Computed values

At the PBEsol level, MnS₂ (space group Pa3̄) (ISPIN = 1) (remark: doubtful: the average over energy may be far from the value at the Fermi level itself, and can even change the other way) shows a density of states within about 0.4 eV of the Fermi energy of 1.402 states/eV per atom.
According to GFN1-xTB (tight binding), NbS₇SeW₃ (space group Pm) (+2% biaxial strain in (001), no Poisson relaxation) (remark: doubtful: the average over energy may be far from the value at the Fermi level itself, and can even change the other way) has a density of states within about 0.4 eV of the Fermi energy of 0.335 states/eV per atom.
At the GFN1-xTB (tight binding) level, WS2 (space group P21/c) (-3% uniaxial strain along [001]) shows a density of states within about 0.4 eV of the Fermi energy of 0.213 states/eV per atom, a total energy per atom referenced to zero strain of 8.512 meV/atom and a σ_uniaxial (tensile > 0) of -5.736 GPa.
According to PBEsol, Pt8GeSi7 (space group Pm) has a density of states within about 0.4 eV of the Fermi energy of 0.245 states/eV per atom.
At the PBEsol level, CoNb (space group Pm3̄m) shows a density of states within about 0.4 eV of the Fermi energy of 1.144 states/eV per atom and a highest spin magnetic moment among all atomic sites of 1.125 μ_B.
At the r2SCAN level, PbRu3O8 (space group C2/m) (-3% uniaxial strain along [001], other dimensions held) shows a density of states within about 0.4 eV of the Fermi energy of 0.522 states/eV per atom.
According to PBEsol, Li4TaRh3O8 (space group R-3m) has a density of states within about 0.4 eV of the Fermi energy of 0.283 states/eV per atom, a spin polarization near the Fermi level of 58.60 % and a highest spin magnetic moment among all atomic sites of 0.489 μ_B.
According to r2SCAN+D3(BJ), covellite CuS has a density of states within about 0.4 eV of the Fermi energy of 0.309 states/eV per atom.
According to PBE, ordered Zr₀.₅Ti₀.₅Ge (space group Pmma) (biaxially strained by +1% in the (001) plane) has a density of states within about 0.4 eV of the Fermi energy of 0.585 states/eV per atom, a total energy per atom referenced to zero strain of 2.377 meV/atom and an average in-plane normal stress (+ tensile, − compressive) of 2.039 GPa.
At the vdW-DF-cx level, Ag₅Ir₅NaY (space group Cmm2) shows a density of states within about 0.4 eV of the Fermi energy of 0.634 states/eV per atom.
According to r2SCAN, kagome LuMn₆Sn₆ has a density of states within about 0.4 eV of the Fermi energy of 0.676 states/eV per atom, a spin polarization near the Fermi level of -34.85 % and a highest spin magnetic moment among all atomic sites of 3.204 μ_B. When it is measured, the ordered moment is 2.15 μB (for Mn, 2 K, neutron diffraction).
According to PBEsol, Ru₂Sc (space group P6₃/mmc) (+2.25% biaxial strain in (101̄0), no Poisson relaxation) has a density of states within about 0.4 eV of the Fermi energy of 1.060 states/eV per atom, a total energy per atom referenced to zero strain of 20.55 meV/atom and an average in-plane normal stress (+ tensile, − compressive) of 9.051 GPa.
According to PBE, Cu₅In₃O₄ (space group C2/m) (at a pressure of 5 GPa) has a density of states within about 0.4 eV of the Fermi energy of 0.143 states/eV per atom.
According to PBE, HfMo2N3 (space group P63/mmc) has a density of states within about 0.4 eV of the Fermi energy of 0.350 states/eV per atom and a configurational energy (P6̄m2 ordering taken as zero) of -17.77 meV/atom.
At the PBE level, HfNb3Ge4 (space group Pmmn) shows a density of states within about 0.4 eV of the Fermi energy of 0.503 states/eV per atom.
According to PBE, Fe₆Ge₃LiSi (space group R3m) (-3.6% strain applied along the [0001] axis) has a density of states within about 0.4 eV of the Fermi energy of 0.771 states/eV per atom, a spin polarization near the Fermi level of -52.72 %, a highest spin magnetic moment among all atomic sites of 1.589 μ_B and a σ_uniaxial (tensile > 0) of -8.488 GPa.